Crystal  Symmetry  Case  Functional  Remark  Result  experiment
NaGaF4  C2  -  DFT (r2SCAN)  -  magnetization M 0.00 μB/atom  -
LiSnBr3  R3c  -  r2SCAN+rVV10  -  magnetization M 0.00 μB/atom  -
SrNiSi3  I4mm  (100) surface, no spin  DFT (r2SCAN)  -  electron work function 3.68 eV  -
KScSeS  P3m1, #156  -  hybrid DFT (HSE06)  -  calculated minimum direct band gap 2.98 eV  -
TlBiTe2  R-3m, #166  -  DFT (r2SCAN)  -  theoretical density 7.78 g/cm³; energy relative to competing phases -40 meV/atom; atomization energy per atom 2.58 eV per atom  density = 8.06 g/cm³
H in Mo with 20 ppm Zr at 120 °C  -  -  DFT (PBE)  -  energy barrier to migration 0.119 eV; trap-site binding energy 0.168 eV  -
Bi2Hg5Si4F36  R-3, #148  -  HSE06+D3  -  atomic volume 13.4 Å^3/atom  -
rocksalt ThAs(100) surface  -  -  DFT (PBE)  -  surface formation energy 0.78 J m-2  -
Mg(pyrazine)[Pt(CN)4]  -  -  r2SCAN-D4  -  binding energy Eb of adsorbed SO2 67.7 kJ/mol; binding energy Eb of adsorbed CO2 40.6 kJ/mol; pore limiting diameter 4.1 angstrom; void volume fraction 53.4 %  -
Tl7Sm6InSe14  R-3  -  hybrid DFT (HSE06)  4f levels left out  calculated band gap with SOC 0.98 eV  -
Zn3Te2Se  P3m1, #156  -  r2SCAN+rVV10  -  calculated E_gap 1.09 eV  -
wurtzite AlP  P6_3mc, #186  -  HSE06+D3  -  calculated minimum direct band gap 3.34 eV; theoretical density 2.42 g/cm³; energy relative to competing phases 6 meV/atom  AlP (F-43m): smallest direct gap = 3.62 eV (experimental value from Madelung's handbook); AlP (cubic, F-43m): density = 2.4 g/cm³ (300 K)
theta-TaN  P-6m2, #187  neutral missing nitrogen atom  DFT (r2SCAN)  -  change in total cell magnetization due to one vacancy 0.00 μB  -
MoSe2: monolayer MoSe2 with 3 O and 1 H added, and 1 Se removed, structure 0e8b10  -  -  DFT (r2SCAN)  -  energy relative to the initial configuration -5.06 eV  -
GaN: GaN with 1 C and 1 Mg added, and 2 Ga and 1 N removed, in charge state −2, structure 6503fc  -  -  Ours   (PBEsol)  -  energy relative to the initial configuration -1.12 eV  -
cubic SrTiO3  -  -  DFT (r2SCAN)  -  theoretical density 5.11 g/cm³; energy relative to competing phases -46 meV/atom; atomization energy per atom 6.45 eV per atom  density = 5.1 g/cm³ (cubic, 298 K)
CsAuF6  F-43m, #216  -  DFT (r2SCAN)  -  electronic part of the relative permittivity at the r²SCAN level 1.93  -
LaSeI(0001) surface  R-3m, #166  -  HSE06, with the vacuum from r2SCAN+rVV10  -  ionization energy of the lowest-energy surface (HSE06) 6.42 eV; depth of the HSE06 conduction band minimum below the vacuum level 3.16 eV  -
SnS2  Fd-3m, #227  -  hybrid DFT (HSE06)  -  calculated minimum direct band gap 2.17 eV  SnS2 (CdI2 type (C6), P-3m1): smallest direct gap = 2.88 eV (direct transition, optical absorption)
ThAuAl(20-21) surface  P-62m, #189  -  r2SCAN+rVV10  -  surface formation energy 1.52 J m-2  -
Nd2NiSb2  P-4m2  -  DFT (r2SCAN)  -  theoretical density 7.33 g/cm³; energy relative to competing phases 19 meV/atom; N(EF) 0.16 per eV per atom  -
Rh/Co1/Ni2/Re1/Ag2 at +1.5% strain  -  -  spin-polarised PBEsol  -  workfunction 4.71 eV; capping-layer work of separation W_sep 6.20 J m-2  -
Zr3Ni(001) surface  Cmcm, #63  without spin polarization  DFT (r2SCAN)  -  electron work function 3.04 eV  -
AlSb incorporating 28% GaSb and 10^19.35 zinc atoms per cm³, grown at 700 °C with anion share 0.4 under a hydrogen pressure of 10^−1 bar and subsequently heat-treated at 450 °C  -  -  Ours   (r2SCAN)  -  base-10 logarithm of the hole concentration per cm³ 19.35; common logarithm of the compensating charge per cubic centimetre 12.63; chemical potential excess over saturation -0.467 eV  -
LaNi4Sn2  P4_2/mnm, #136  -  DFT (r2SCAN)  -  theoretical density 8.43 g/cm³; atomization energy per atom 4.38 eV per atom; N(EF) 0.791 per eV per atom  -
ZnO  -  -  r2SCAN+rVV10  -  atomic volume 11.7 Å^3/atom  volume = 11.90 Å³/atom (293 K, diffraction)
ThTc2B2  Fddd, #70  -  DFT (PBEsol)  -  enthalpy of formation -0.33 eV per atom  -
Lu5Ir3(0001) surface  P6_3/mcm, #193  -  DFT (r2SCAN)  -  surface formation energy 1.15 J m-2  -
SrCa2Ti2O7  I4/mmm, #139  -  DFT (r2SCAN)  -  theoretical density 4.25 g/cm³; energy relative to competing phases 21 meV/atom; atomization energy per atom 6.33 eV per atom  -
Rh epilayer grown at 1.2 monolayers/s on a (100)-oriented Rh substrate at 670 K  -  -  PBE barriers and bonds in kinetic Monte Carlo  -  base-10 logarithm of the areal density of islands in cm⁻² 12.46; fraction of the seed layer still exposed at 1 ML 8.47 %  -
TbCo2Ge2(001) surface  I4/mmm, #139  -  PET-MAD, on a structure that it relaxed and DFT didn't  -  carbon adatom adsorption energy Ead predicted by an ML potential on its own relaxed structure 2.11 eV; adsorption energy E_ads of CH3 (structure optimized and energy computed with a machine-learning interatomic potential) 0.08 eV; carbon adsorption energy minus CH3 adsorption energy, relaxed and evaluated with a machine-learning interatomic potential 2.03 eV  -
Sr2ThC6(110) surface  I4/mmm, #139  -  r2SCAN+rVV10  -  electron work function 2.47 eV  -